DFT results

compound, symmetry, system, theory, remark, result, observed
stannite-type SnCdCu2S4, -, "Pd replacing Cu (Pd_Cu), substituted fraction x = 1/8", PBEsol+DMFT, -, max. long-lived d moment (PM state) 0.017 μB; largest instantaneous d-electron local moment 0.446 μB, -
Ni4Pt4Mg, I4/mmm, -, PBEsol, -, formation enthalpy -0.18 eV atom⁻¹, -
RuCo2NiAl4, P4/mmm, "Pd substituting for Ru, 1 in 4", HSE06, -, average DOS within approximately ±0.4 eV of the Fermi level 0.242 states/eV per atom, -
Lu2O2S, P-3m1, -, r²SCAN, -, theoretical max. energy gap near EF 3.484 eV; theoretical highest occupied to lowest unoccupied eigenvalue gap 3.484 eV, "optical gap 4.48 eV (at an unstated temperature, by diffuse reflectance, on a powder)"
MnCo2Al, Fm-3m, -, PBEsol+DMFT, -, max. long-lived d moment (PM state) 3.233 μB; largest instantaneous d-electron local moment 3.457 μB, -
CuSn3O4, -, "F replacing O (F_O) (next to 4 Sn) in a sheet, substituted fraction x = 1/16", r²SCAN, -, ΔE_sub -1.08 eV, -
ordered In0.75Ga0.125Al0.125N, Pm, "neutral N monovacancy (V_N) (site 8 of 8), 32-atom supercell, referenced to the pure elements", HSE06, doubtful: it includes the strain energy of another functional's geometry, ΔEf 1.75 eV, -
HfFeNiSi2, I-4m2, "(100) surface, 3.7 Å film", PET-OMat-S (machine-learned potential), -, surface energy per unit area 2.08 J m⁻², -
InZnY2, Fm-3m, "(110) surface plane, 10.3 Å slab", r2SCAN+SOC, -, surface energy per unit area 1.08 J m⁻², -
HgLi2SiSe4, I-42m, "(100) surface plane, 8.6 Å slab", PBEsol, -, surface energy per unit area 0.49 J m⁻², -
MoNbN2, Pmma, -, r2SCAN+SOC, -, average DOS within approximately ±0.4 eV of the Fermi level 0.416 states/eV per atom, -
BiSbAs2, Pm, "Sn replacing As (Sn_As) (next to 2 Bi and 4 Sb), substituted fraction x = 1/16", PBEsol, -, ΔE_sub 0.24 eV, -
2H-Au, -, "(11-20) surface plane, 7.1 Å slab", r²SCAN, doubtful, average DOS within approximately ±0.2 eV of the Fermi level 0.264 states/eV per atom, -
1T-CrTe2, P-3m1, "neutral Te vacancy, 27-atom cell, Cr-rich", rev-vdW-DF2, -, ΔEf 1.73 eV, -
Ga2Pd4ScMg, R-3m, -, HSE06, -, average DOS within approximately ±0.4 eV of the Fermi level 0.343 states/eV per atom, -
AlPd3Sr2Si4, P-4m2, "neutral interstitial Al (Al_i), supercell of 30 atoms", r²SCAN, -, average DOS within approximately ±0.4 eV of the Fermi level 0.316 states/eV per atom, -
CuY2O4, I4/mmm, -, r²SCAN, -, average DOS within approximately ±0.4 eV of the Fermi level 0.107 states/eV per atom, -
Zr6HfSc, Amm2, -, v2-sregTM, -, average DOS within approximately ±0.4 eV of the Fermi level 0.974 states/eV per atom, -
CuNi2Mo, P4/mmm, -, HISS, -, average DOS within approximately ±0.4 eV of the Fermi level 0.416 states/eV per atom, -
AlNi4, -, "film with its surfaces parallel to the (001) planes, thickness ~7 Å, In replacing the outermost Al atoms", PBEsol, -, average DOS within approximately ±0.2 eV of the Fermi level 1.340 states/eV per atom; spin polarisation of the electronic states near the Fermi level -44.27 %; largest single-site spin moment (m_max) 0.329 μB, -
PtRh5Al6, Cmmm, -, PBEsol, -, mass per unit volume 9.038 g cm⁻³; mean distance to the closest neighbouring atom 2.574 Å; a 4.121 Å; b lattice parameter 12.37 Å; c lattice constant 6.280 Å; average distance between Rh and its 8 nearest neighbours 2.586 Å, -
SrFrF3, Pm-3m, "neutral F monovacancy (V_F), supercell of 35 atoms", r²SCAN, -, total spin moment per cell 1 μB; largest single-site spin moment (m_max) 0.028 μB, -
Al2Pd5, C2/c, "Ag replacing Pd (Ag_Pd) (12-fold site), substituted fraction x = 1/20", PBEsol, -, a 8.283 Å; b lattice parameter 12.03 Å; c lattice constant 5.443 Å; mean dopant–neighbour distance over the 12 closest atoms 2.714 Å; change in average atomic volume 0.539 %, -
FeMg2BaH8, P-3m1, "(10-10) surface plane, 3.9 Å slab", r²SCAN, -, surface energy per unit area 0.54 J m⁻², -